Calculated properties

cubic RuSi2 (ruthenium silicide) (space group #225) by LAK -> cell volume per atom 15.1 Å³/atom
trigonal WAlN2 (tungsten aluminum nitride) (space group #156) by GGA-PBE -> cell volume per atom 11.3 Å³/atom
monoclinic Ga4S3Se (space group #6) by GGA-PBEsol -> lowest Γ-point phonon frequency excluding acoustic modes (imaginary reported as negative) 58.40 1/cm
monoclinic AuTlI4 (gold thallium iodide) (space group #14), (001)-plane biaxial strain: +0.5% by rev-vdW-DF2 -> longest center-to-vertex distance in the I coordination polyhedron 2.695 Å
cubic LiCuS (lithium copper sulfide) (space group #216), under 12 GPa by GGA-PBEsol -> static k value 9.3
Tl3BiV2O8 (space group P-3m1) by PBE+U -> cell parameter a 5.934 Å, lattice constant c 8.073 Å
tetragonal ScInN2 (scandium indium nitride) (space group #123), +3.6% axial strain in the [110] direction by GGA-PBE (remark: doubtful) -> lowest Γ-point phonon frequency excluding acoustic modes (imaginary reported as negative) -75.90 1/cm
Ba2HfPbO6 (space group P4/mmm) by GGA-PBE (remark: without LO-TO splitting) -> ω_max(Γ) 659 1/cm
rhombohedral MgZnSe2 (magnesium zinc selenide) (space group #166) by GGA-PBE (remark: doubtful: the cell is unstable against strain in DFT) -> elastic constant C11 105.0 GPa, elastic constant C12 55.03 GPa, elastic constant C13 37.01 GPa, elastic constant C33 122.4 GPa, elastic constant C44 13.70 GPa, isotropic shear modulus μ (Hill approximation) 15.68 GPa
Y2RuFeSi2 (space group P-4m2) by TPSS -> density of states N(E) averaged over approximately E_F ± 0.2 eV 0.796 states/eV per atom
cubic RbAlO2 (rubidium aluminum oxide) (space group #227), (001)-plane biaxial strain: +1.6% by GGA-PBEsol -> cell volume per atom 16.4 Å³/atom; vs experiment: unstrained RbAlO2 (Fd-3m): volume = 15.47 Å³/atom (diffraction)
PX-phase O3PbTi, +1.5% biaxial strain parallel to (001), zero out-of-plane strain by GGA-PBE -> mean nearest-neighbour distance 1.934 Å, smallest first-neighbour distance of oxygen 1.786 Å, longest center-to-vertex distance in the O coordination polyhedron 1.967 Å
orthorhombic Cd2Cl3Hg2I5 (space group #25) by PBE+D3(BJ) -> m_e* 0.26 m_0
orthorhombic RbNb2O5 (rubidium niobium oxide) (space group #65), (001)-plane biaxial strain: -2.25% by GGA-PBEsol -> cell volume per atom 12.1 Å³/atom
In3P2As (space group Imm2), +3% uniaxial strain along [100] by PET-OMat-S (machine-learned potential) -> strain energy 5.662 meV per atom, stress along the uniaxial loading direction (positive for tension) 2.206 GPa
tetragonal HfNbO4 (hafnium niobium oxide) (space group #123) by GGA-PBEsol -> density of states N(E) averaged over approximately E_F ± 0.2 eV 0.732 states/eV per atom